crystal	symmetry	case	functional	remark	result	observed
Al5CoNi3Ru	No. 38	-3% [010] uniaxial strain	LDA	-	density of states within about 0.2 eV of the Fermi energy 0.611 states/eV per atom; highest spin magnetic moment among all atomic sites 0.000 Bohr magnetons	-
inverse trirutile Mn2O6Te	No. 136	-1% [110] uniaxial strain	PBEsol	doubtful	density of states within about 0.4 eV of the Fermi energy 0.240 states/eV per atom; spin polarization P close to the Fermi level -1.95 %	-
Br2CaIRb	No. 51	-1.2% [001] uniaxial strain	PBE	-	conduction-band effective mass 0.35 mₑ	-
1T-HfSe2	-	-	rVV10	-	computed minimum vertical band gap 1.367 eV	smallest direct gap = 2.02 eV (1T, reflectivity)
Hf5N6Zr	No. 187	-	PBE	-	density of states within about 0.4 eV of the Fermi energy 0.248 states/eV per atom	-
spinel CoCr2O4	Fd-3m	-	MACE-MPA-0 (machine-learned potential)	-	volume per atom 11 Å3/atom	volume = 10.34 Å³/atom (diffraction)
ISbTe	No. 14	-	PBE+D3(BJ)	doubtful	hole eff. mass (directional harmonic avg.) 0.632 mₑ	-
B3Ga2N3P2	No. 8	pressurized to 15 GPa	PBEsol	-	hole eff. mass (directional harmonic avg.) 0.372 mₑ	-